Q: What does GFN1-xTB (tight binding) give for Pd (ε_biax = -1.5% in the (111) plane)?
A: The cell volume per atom is 15.7 A^3/atom.
When unstrained Pd (Fm-3m) is measured, the volume is 14.75 Å³/atom (diffraction).

Q: What does PET-OMAD-S (machine-learned potential) give for Ni₂Si₃Ti (R3m) (at a pressure of 4.5 GPa)?
A: The cell volume per atom is 13.2 A^3/atom.